Simulation summary

Crystal & Space group & Case & Method & Remark & Result & experiment \\
\hline
TaTiNi10 & C2/m & - & r2SCAN & - & volume 11.3 Å³/atom & - \\
MoSSe & P3m1 & As substituting for Se (site 1 of 3), 8.33% As & DD-RSH-CAM & doubtful & net spin moment of the cell 0.002 μB; largest spin moment on one atom 0.006 μB & - \\
AuO$_{3}$Sc & #65 & Zn substituting for Au (site 2 of 2), 1 in 6 & LC-ωPBE & doubtful & calculated widest gap near the Fermi level 5.938 eV & - \\
La2ScGe2 & P4/mbm & - & r2SCAN & - & lattice constant a 7.562 Å; lattice constant c 4.584 Å & - \\
O$_{4}$TaTi & #14 & (010)-oriented surface, 9.4 Å film & r²SCAN+rVV10 & - & net magnetic moment 0.17 μB/atom & - \\
CoMg$_{4}$Zn$_{4}$ & #174 & - & r2SCAN & - & calculated band gap 0.00 eV & - \\
Cl$_{2}$CoO$_{8}$ & #148 & 2D sheet, 1 layer & rVV10 & doubtful & mean electron effective mass 6.96 m_e & - \\
Ag$_{2}$CaCu$_{9}$ & #12 & neutral Cu-site vacancy (site 2 of 3), 36-atom cell, from the pure elements & PBEsol & - & formation energy 0.74 eV & - \\
Ca2Ti3O8 & C2/m & - & r²SCAN+D3(BJ) & - & volume 12.2 Å³/atom & - \\
Al$_{4}$AuPd & #123 & (101)-oriented surface, 13.7 Å film & LDA & - & work function 4.52 eV & - \\
Au$_{3}$In$_{2}$Sn & #11 & (010)-oriented surface, 5.8 Å film & MS-B86bl & - & work function 4.20 eV & - \\
Ge$_{2}$Na$_{2}$Se$_{6}$Zn & #69 & P substituting for Se (2-fold site), 1 in 24 & DD-r²SCANH & - & calculated widest gap near the Fermi level 1.777 eV; calculated gap between filled and empty levels 1.777 eV; net spin moment of the cell 1 μB; largest spin moment on one atom 0.369 μB & undoped Ge2Na2Se6Zn (tetragonal): band gap = 2.36 eV \\
TiSn3S7Te & P3m1 & Cl substituting for S (site 2 of 7), 1 in 21 & r2SCAN & - & density of states within about 0.4 eV of the Fermi level 0.364 states/eV per atom & - \\
zincblende GaP & #216 & Ta substituting for Ga, 1 in 16 & PBEsol+SOC & - & net spin moment of the cell 1.977 μB; largest spin moment on one atom 0.958 μB; largest orbital moment on one atom, in size 0.130 μB & - \\
Lu$_{5}$O$_{12}$SbTe & #1 & - & r²SCAN+rVV10 & doubtful: it includes the strain energy of another functional's geometry & formation energy -3.11 eV/atom & - \\
HfN$_{3}$Zn$_{3}$Zr$_{17}$ & #1 & - & optPBE-vdW & - & density of states within about 0.4 eV of the Fermi level 0.861 states/eV per atom & - \\
Ag$_{4}$Cu$_{2}$Fr$_{2}$STe$_{3}$ & #8 & - & r2SCAN & - & volume 36.8 Å³/atom & - \\
NbO$_{12}$Ti$_{5}$ & #12 & neutral O-site vacancy (site 4 of 5), 36-atom cell & r2SCAN & - & density of states within about 0.4 eV of the Fermi level 0.486 states/eV per atom & - \\
beta-Li$_{3}$O$_{4}$Ta & - & P substituting for O (site 4 of 4), 1 in 16 & B1WC & - & calculated widest gap near the Fermi level 1.396 eV; calculated gap between filled and empty levels 1.276 eV; net spin moment of the cell 1 μB; largest spin moment on one atom 0.339 μB & undoped Li3O4Ta (C2/c): smallest direct gap = 4.85 eV (diffuse reflectance) \\
La$_{4}$Ni$_{3}$Pb$_{4}$ & #146 & Sr substituting for La (7-fold site), 1 in 12 & r2SCAN & - & substitution energy 0.33 eV & - \\
Ga$_{4}$O$_{8}$Si & #12 & (001)-oriented surface, 15.1 Å film & HSEsol & - & calculated band gap 2.83 eV & - \\
Bi$_{3}$Ca$_{2}$In$_{2}$ & #12 & (001)-oriented surface, 10.5 Å film & r²SCAN+D3(BJ)+SOC & - & density of states within about 0.2 eV of the Fermi level 0.466 states/eV per atom & - \\
AsC$_{2}$SeTi$_{4}$ & #187 & neutral Se self-interstitial, 32-atom cell & PBEsol & - & density of states within about 0.4 eV of the Fermi level 0.372 states/eV per atom & - \\
CuO$_{4}$U & #14 & (010)-oriented surface, 9.9 Å film & r2SCAN & - & surface energy 0.97 J/m2 & - \\